According to AM05, RuCo2 (space group P-3m1) has a net moment of 0.99 μB/atom.

According to PBE+U, manganese indium gallium oxide (Mn$_{2}$InGaO$_{5}$) (space group P6$_{3}$/mmc) has a net moment of 0.00 μB/atom.

According to DFT (LDA), zirconium vanadium selenide (ZrVSe$_{4}$) (space group Pc) (+0.8% (001) biaxial strain) has a net moment of 0.17 μB/atom.

At the DFT (LDA) level, MnFeCo intermetallic (space group P3m1) shows a net moment of 0.00 μB/atom.

According to PW91, FePtNi (space group P3m1) (-1% biaxial strain in the (0001) plane) has a net moment of 1.24 μB/atom.

According to DFT-PBE, Sr2Fe2O5 (space group P4/mmm) (spins alternating (100) planes) has a net moment of 0.15 μB/atom.

At the DFT-PBEsol level, tetragonal La$_{4}$Ni$_{3}$O$_{10}$ (+1.6% biaxial strain in (001), no Poisson relaxation) (remark: doubtful) shows a net moment of 0.05 μB/atom.

At the B3LYP level, O3-type NaCrS$_{2}$ (-1% (0001) biaxial strain) shows a net moment of 0.75 μB/atom.

At the WC level, manganese selenide (MnSe) (space group R-3m) (+1% (0001) biaxial strain) shows a net moment of 0.00 μB/atom.

At the DFT (LDA) level, FePt3 (space group P4/mmm) shows a net moment of 0.00 μB/atom. In the lab, FePt3 (disordered fcc, Fm-3m) shows a saturation moment per atom of 1 μB (disordered by cold working, low temperature).

At the AM05 level, Mn6SSe4Te (space group P3m1) shows a net moment of 2.41 μB/atom.

At the DFT (LDA) level, CrSSe (space group P3m1) shows a net moment of 0.70 μB/atom.

At the DFT-PBE level, Co$_{5}$Ge$_{2}$Si$_{3}$ (space group P4/mmm) (+1% (001) biaxial strain) shows a net moment of 0.31 μB/atom.

According to DFT-PBEsol, Pd$_{3}$PtNi$_{8}$ intermetallic (space group C2/m) has a net moment of 0.55 μB/atom.

At the hybrid DFT (HSE06) level, calcite-type CoCO$_{3}$ ([0001] axis strained uniaxially by +1.5%) shows a net moment of 0.00 μB/atom.

At the AM05 level, manganese vanadium phosphide (MnVP$_{2}$) (space group P-3m1) (using the MnVAs$_{2}$ cell parameters) shows a net moment of 0.73 μB/atom.

At the DFT-PBEsol level, mercury barium iron oxide (HgBa$_{2}$FeO$_{4}$) (space group P4/mmm) shows a net moment of 0.40 μB/atom.

According to DFT (r2SCAN), sodium nickel oxide (Na$_{5}$Ni$_{9}$O$_{16}$) (space group P2/m) has a net moment of 0.17 μB/atom.

At the DFT-PBEsol level, antiperovskite Fe3RhN (space group Pm-3m) (-0.5% biaxial strain in the (001) plane) shows a net moment of 1.57 μB/atom. In experiments on unstrained Fe3RhN (Pm-3m), the net moment is 1.66 μB/atom (from the saturation magnetisation).

According to hybrid DFT (HSE06), spinel MgV2O4 (space group Fd-3m) (remark: not the ground state) has a net moment of 0.57 μB/atom.

According to DFT (LDA), VSnTe4 (space group P3m1) has a net moment of 0.24 μB/atom.

According to rVV10, ScVBr6 (space group P-31m) (-1% uniaxial strain along [1-100]) has a net moment of 0.25 μB/atom.

At the DFT-PBEsol level, a 2D form of copper bromide (CuBr$_{2}$) shows a net moment of 0.31 μB/atom.

According to PBE+U, CaNiB$_{3}$O$_{7}$ (space group Cmme) has a net moment of 0.08 μB/atom.